DFT results

We ran GGA-PBEsol on NaSr2RhO6 (P21/c) (remark: the magnetic order is undecided) and found that its site magnetic moment (max.) is 0.68 μ_B, its magnetization is 0.00 T, its absolute DOS spin polarization at EF is 0.0 % and its energy by which FM order is favored over the best competing order is 0.0 meV per magnetic atom.
We ran r2SCAN+U+rVV10 on Li5MnCl7 (P2/m) and found that its ΔEf is -1.9 eV atom⁻¹.
We ran HSE on HfZrI4 (Pmn21) and found that its calculated band gap is 0.8 eV.
We ran HSE on PbBiO2Cl (Cmcm) and found that its calculated band gap is 3.0 eV. In experiments on it, the optical gap is 2.45 eV (at an unstated temperature, by diffuse reflectance, on a powder).